DFT results

Sr₂Hf₂ZrO₈ [C2/m] by DD-r²SCANH => theoretical E_gap 7.14 eV
PdSn [Cmcm] by optB88-vdW => theoretical E_gap 0.00 eV [experiment: PdSn (B31, Pnma): band gap 0 eV (a metal, no gap)]
yttrium orthoaluminate [P3m1] by WC => theoretical E_gap 2.74 eV
rock-salt barium oxide [Fm3̄m], +3% shear strain between [001] and [110] by DFT (PBEsol) => theoretical E_gap 1.83 eV [experiment: unstrained BaO (NaCl structure, Fm-3m): band gap 3.98 eV (2 K, direct, at X)]
SrGeAs₂O₈ [C2/m], on the lattice of SrGeP2O8 by DFT (PBEsol) (remark: doubtful: two programs disagree under PBEsol) => theoretical E_gap 3.11 eV
Ga2AlN2P [Imm2], +0.8% biaxial strain in the (001) plane by HSE06 hybrid DFT => theoretical E_gap 1.15 eV
Ti2CGe MAX phase [P63/mmc], +1.5% biaxial strain in the (10-10) plane by HSE06 hybrid DFT => theoretical E_gap 0.00 eV [experiment: unstrained Ti2CGe (P63/mmc): band gap 0 eV (a metal, no gap)]
CsHgInF6 [P312] by HSE06 hybrid DFT => theoretical E_gap 5.03 eV
BeCu₂Br₃Cl [Cm] by HSE06 hybrid DFT => theoretical E_gap 3.70 eV
CsTaTeO6 [P312] by r²SCAN+rVV10 => theoretical E_gap 2.77 eV
Ga3AlPSb3 [Cm], +1% biaxial strain in the (010) plane by DFT-LDA => theoretical E_gap 0.00 eV
L21 GdPd₂In, +1% biaxial strain in the (001) plane by DFT (PBEsol) => theoretical E_gap 0.00 eV
antiperovskite Ca₃SnO by CAM-B3LYP => theoretical E_gap 2.56 eV
scandium vanadate [P2/c] by r2SCAN meta-GGA => theoretical E_gap 2.22 eV [experiment: ScVO4 (I41/amd): optical gap 3.49 eV (77 K, lowest band of the luminescence excitation spectrum)]
KNaMg2Bi2 [P4mm] by HSE06 hybrid DFT => theoretical E_gap 0.74 eV
ZnCuO₂ [P4/mmm] by PBEsol+DMFT => theoretical E_gap 3.12 eV